First-principles data

## NaTaMoO6 [#146]
r2SCAN results
calculated Kane energy EP of the lowest direct interband transition: 0.07 eV

## PuCl2 [P42/mnm]
r²SCAN+rVV10 results
maximum local magnetic moment: 5.26 Bohr magnetons
magnetization: 0.77 T
FM stabilisation energy against the most favourable competing order: 25 meV per magnetic atom

## BaS3 [#18]
HSE06 results
calculated band gap: 1.99 eV
experiment: BaS3 (P-421m): optical gap = 2.6 eV (give or take 0.1, at room temperature, from a Tauc plot of transmittance, on a polycrystalline film)

## LiLaSnAs [#129]
r2SCAN results
calculated density: 5.79 g/cm3
energy of cohesion: 3.92 eV per atom
DOS at the Fermi level: 0.379 per eV per atom